Formula, Space group, System, Method, Remark, Result, observed
Fe3P2O10, C2/m, -1% uniaxial strain along [100], PBE, -, net spin moment 0.8 Bohr magnetons per atom, -
GeZrO₄, Cmmm, -, PBEsol, -, calculated band-gap energy 1.2 eV, -
HfGe2SiO8, Pm, -1.6% biaxial strain in the (001) plane, r²SCAN+rVV10, -, calculated minimum direct band gap 2.564 eV, -
CaH12O6Br2, P321, -, PBE, -, hole conductivity effective mass (directional harmonic mean) 1.328 m0, -
V₃MoO₆, R3, -, SCAN, -, calculated band-gap energy 0.0 eV, -
indium monoselenide (InSe), -, "2D sheet, biaxially strained in plane by +3%", PBE, doubtful, hole conductivity effective mass (directional harmonic mean) 2.610 m0, -
GaAl₂N₃, P3m1, -, PBEsol, -, volume per atom 11 Å³/atom, -
Li3Cu5O4, C2, -, r²SCAN, -, enthalpy of formation -1.0 eV/atom, -
zinc-blende titanium carbide, -, -, SevenNet-l3i5 (machine-learned potential), -, volume per atom 13 Å³/atom, TiC (Fm-3m): volume 10.13 Å³/atom (diffraction)
HfZrV₂Si₄, Pmm2, at a pressure of 5 GPa, r²SCAN, -, d_max from Si to its first coordination shell 2.987 Å; relative volume change -3.162 %, -
In4C2Ge, R3m, -, LDA, -, volume per atom 20 Å³/atom, -
Ba₃ZrHf₂O₉, Cmmm, -, PBEsol, -, electron effective mass 0.48 m0, -